First-principles data

At the r2SCAN+rVV10 level, Rh₂CaO₄ (Pnma) shows a V/N of 10.7 Å^3/atom. Measurements on it find a volume of 10.48 Å³/atom (diffraction).

At the r²SCAN level, In₆Ni₄Y (I4̄2m) shows a crystallographic density Dx of 8.04 g/cm³, a formation energy ΔEcp relative to the most competing phases of -4 meV per atom, a cohesion energy of 3.72 eV atom⁻¹ and a total DOS at the Fermi energy of 0.28 per eV per atom.